DFT results

Co$_2$RuIr$_2$ in P-3m1, trigonal by DFT-r2SCAN -> average volume per atom 12.9 Å³ per atom
TiVN in P4/nmm, tetragonal by DFT-r2SCAN -> average volume per atom 11.0 Å³ per atom
CuNiS2 in P-4m2 by DFT-r2SCAN -> average volume per atom 16.8 Å³ per atom
C$_4$H$_6$FKN$_2$O$_6$S in P-1, triclinic by r²SCAN+rVV10 -> average volume per atom 10.1 Å³ per atom [experimental value: volume = 10.62 Å³/atom (diffraction)]